Computed values

PET-OMat-S (machine-learned potential) gives the (101) surface of HfNbO4 (P4/mmm) (11.6 Å film) a specific surface energy of 0.9 J/m².
PBE predicts that ordered Hg₀.₃₇₅Zn₀.₆₂₅S (P3m1) has a unit-cell edge length a of 3.978 Å and a lattice parameter c of 26.34 Å.
r2SCAN gives the (100) surface of costibite (cobalt antimony sulfide) (5.4 Å slab) a mean density of states in a window of roughly ±0.2 eV centred on EF of 0.361 states/eV per atom, a spin polarization P close to the Fermi level of 14.70 % and a largest on-site spin moment of 1.064 Bohr magnetons.
r2SCAN predicts that a (110) film of NiCuAl (about 12 Å thick, with Sn for the outermost Al) has a mean density of states in a window of roughly ±0.2 eV centred on EF of 0.480 states/eV per atom.
PET-OMat-S (machine-learned potential) gives manganese ditelluride (MnTe₂) (Pa-3) an average volume per atom of 21 Å3/atom. Experimentally, it has a volume of 27.89 Å³/atom (diffraction).
PBE+D3(BJ) gives ordered GaSe₀.₅S₀.₅ (R3m) an average volume per atom of 23 Å3/atom.
LDA gives a sheet of Sn3SSe5 (R3) (2 layers) an electron band mass of 0.30 mₑ.
PBEsol gives the (110) surface of aluminum tantalate (AlTaO₄) (I4₁md) (4.6 Å slab) an E_vac − E_CBM of 4.1 eV.
MS2 gives Fe substituting for V in KNaVF6 (F-43m) (1 in 4) a total magnetization of the cell of 2.014 Bohr magnetons and a largest on-site spin moment of 0.677 Bohr magnetons.
PBE gives a PtAs(11-20) slab (P6₃/mmc) (5.8 Å slab) (remark: doubtful) a mean density of states in a window of roughly ±0.4 eV centred on EF of 0.537 states/eV per atom.
PET-OMat-S (machine-learned potential) gives V_Ga⁰ in ordered Sc₀.₈Ga₀.₂N (R-3m) (vs. pure elements, 40 atoms/cell) a formation energy of 5.4 eV.
revPBE predicts that a (11-20) film of TaSiC2 (about 10 Å thick (on the ordered crystal's own axes)) has a work function Φ of 3.9 eV.